{"compound": "ScPS", "space_group": "No. 129", "system": "with the lattice vectors of ScAsS", "method": "DFT-LDA", "remark": "without LO-TO splitting", "highest optical phonon frequency at Γ [cm⁻¹]": 274}
{"compound": "FrScSe2", "space_group": "P63/mmc", "method": "PET-MAD-S 1.6 (machine-learned potential)", "remark": "without LO-TO splitting", "highest optical phonon frequency at Γ [cm⁻¹]": 280}
{"compound": "RbZnBi", "space_group": "No. 187", "method": "r2SCAN meta-GGA", "ρ [g/cc]": 5.486, "mean nearest-neighbour distance [angstrom]": 3.116, "lattice constant a [angstrom]": 4.684, "lattice constant c [angstrom]": 5.731, "mean distance between the bismuth site and the 3 closest atoms [angstrom]": 2.705}
{"compound": "SrNb2O6", "space_group": "C2/m", "measured": "SrNb2O6 (P21/c): band gap = 4.18 eV (powder, UV-vis diffuse reflectance absorption edge)", "method": "RS-DDH", "calculated band gap [eV]": 5.99}
{"compound": "β-BeO", "system": "[110] axis strained uniaxially by +2%", "measured": "unstrained BeO (P42/mnm): volume = 6.97 Å³/atom (diffraction)", "method": "DFT-LDA", "V/N [Å3/atom]": 7.0}
{"compound": "MgZn4Se3Te2", "space_group": "R3m", "system": "-2% biaxial strain in the (0001) plane", "method": "DFT (PBEsol)", "E(ε) − E(0) [meV per atom]": 6.805, "average in-plane stress (tensile positive) [GPa]": -2.205}
{"compound": "Zr2GaN", "space_group": "No. 166", "method": "HSE06 hybrid DFT", "V/N [Å3/atom]": 15.9}
{"compound": "Mg2PbSiP4", "space_group": "No. 82", "system": "with the lattice vectors of Mg2PbSiAs4", "method": "rVV10", "calculated band gap [eV]": 0.76}
{"compound": "TiSi5Mo2Ru4", "space_group": "No. 139", "method": "DFT (PBEsol)", "D(E) averaged from about 0.4 eV below to about 0.4 eV above E_F [states/eV per atom]": 0.504, "maximum zone-centre phonon frequency ω_max of the modelled cell [cm⁻¹]": 406.7, "ΔH_mix relative to Ti3MoRu2 (P4/mmm) and Si3MoRu2 (P4/mmm) [meV per atom]": -70.68}
{"compound": "CdAg2VS4", "space_group": "No. 82", "method": "AM05", "remark": "doubtful: it includes the strain energy of another functional's geometry", "formation energy per atom [eV/atom]": -0.37}
{"compound": "Rb2CdCl2Br2", "space_group": "No. 139", "method": "PBE0", "V/N [Å3/atom]": 34.1}
{"compound": "La2InSn", "space_group": "No. 123", "method": "r2SCAN meta-GGA", "V/N [Å3/atom]": 30.6}
{"compound": "VFeF6", "space_group": "No. 148", "method": "MS-PBEl", "magnetization M [μB/atom]": 0.38}
{"compound": "Cd2Zn2Se3Te", "space_group": "No. 6", "system": "+6.75% shear, axes [001] and [010]", "method": "Stillinger-Weber (force field)", "remark": "without LO-TO splitting", "highest optical phonon frequency at Γ [cm⁻¹]": 306}
{"compound": "MgPb2Sn2Se5", "space_group": "R3m", "method": "HSE06 hybrid DFT", "formation energy per atom [eV/atom]": -0.65}
{"compound": "Co2AlGe2", "space_group": "P-3m1", "method": "HSE06 hybrid DFT", "B_0 [GPa]": 157}
{"compound": "TiTaMnIr", "space_group": "No. 216", "method": "DFT (PBEsol)", "elastic modulus C12 [GPa]": 231.5, "elastic modulus C44 [GPa]": 85.20, "largest on-site spin moment [Bohr magnetons]": 0.234, "Poisson's ratio (Hill)": 0.401, "longitudinal wave velocity of the polycrystalline aggregate [km/s]": 4.818, "transverse wave speed c_T in a polycrystalline solid [km/s]": 1.961}
{"compound": "Hf3S2Se2Te2", "space_group": "No. 156", "method": "HSE06+D3(BJ)", "B_0 [GPa]": 40}
{"compound": "YNiHgGe2", "space_group": "No. 119", "system": "+2.25% (001) biaxial strain", "method": "DFT (PBEsol)", "V/N [Å3/atom]": 18.6}
{"compound": "Pd3PtS4", "space_group": "Fmmm", "method": "DFT (PBEsol)", "B_0 [GPa]": 122}
{"compound": "rocksaline MgMoN2", "system": "external pressure of 12 GPa", "method": "PET-OMAD-S (machine-learned potential)", "G_VRH [GPa]": 223.3, "isotropic Young's modulus in the Voigt–Reuss–Hill (VRH) scheme [GPa]": 538.9, "elastic modulus C11 [GPa]": 625.0, "elastic modulus C12 [GPa]": 186.5, "elastic modulus C13 [GPa]": 131.8, "elastic modulus C33 [GPa]": 608.8}
{"compound": "Nb3B4", "space_group": "No. 71", "system": "-2.4% (100) biaxial strain", "measured": "unstrained Nb3B4 (Immm): volume = 10.97 Å³/atom (diffraction)", "method": "MACE-MPA-0 (machine-learned potential)", "V/N [Å3/atom]": 10.3}
{"compound": "BaSrMnWO6", "space_group": "F-43m", "method": "mBJ", "largest on-site spin moment [Bohr magnetons]": 4.484}
{"compound": "Cs2NaRhI4Br2", "space_group": "No. 12", "method": "DFT (PBEsol)", "remark": "doubtful", "conduction-band effective mass [m_e]": 0.91}
{"compound": "LiHgBr3", "space_group": "No. 12", "method": "optB88-vdW", "V/N [Å3/atom]": 28.9}
{"compound": "GaAlB2N4", "space_group": "No. 160", "system": "+1% (0001) biaxial strain", "method": "PET-MAD-S 1.6 (machine-learned potential)", "E(ε) − E(0) [meV per atom]": 2.975, "average in-plane stress (tensile positive) [GPa]": 5.593}
{"compound": "CsKPbF6", "space_group": "No. 156", "method": "vdW-DF3-opt2", "remark": "doubtful: the cell is unstable against strain in DFT", "G_VRH [GPa]": 11.93, "isotropic Young's modulus in the Voigt–Reuss–Hill (VRH) scheme [GPa]": 31.13, "Poisson's ratio (Hill)": 0.305, "longitudinal wave velocity of the polycrystalline aggregate [km/s]": 2.895, "transverse wave speed c_T in a polycrystalline solid [km/s]": 1.533, "Θ_D (elastic) [K]": 194.9}
{"compound": "AuAsTe4", "space_group": "No. 12", "method": "r2SCAN meta-GGA", "lattice constant a [angstrom]": 12.80, "lattice parameter b [angstrom]": 4.237, "lattice constant c [angstrom]": 7.190, "ρ [g/cc]": 8.022, "mean nearest-neighbour distance [angstrom]": 2.857, "angle β between the conventional lattice vectors a and c [degrees]": 123.8}
{"compound": "t-HfO2", "system": "external pressure of 2.5 GPa", "measured": "HfO2 (phase not stated) at ambient pressure: band gap = 6.0 eV", "method": "N12-SX", "calculated band gap [eV]": 6.63}
{"compound": "In2Al5Sb7", "space_group": "No. 119", "method": "PET-OMat-S+D3(BJ) (machine-learned potential)", "remark": "without LO-TO splitting", "highest optical phonon frequency at Γ [cm⁻¹]": 334}
{"compound": "Y2SeH4", "space_group": "No. 166", "method": "DFT (PBEsol)", "conduction-band effective mass [m_e]": 0.51}
{"compound": "Li2SrPbAs2", "space_group": "No. 164", "method": "TASK", "calculated smallest direct gap [eV]": 1.536}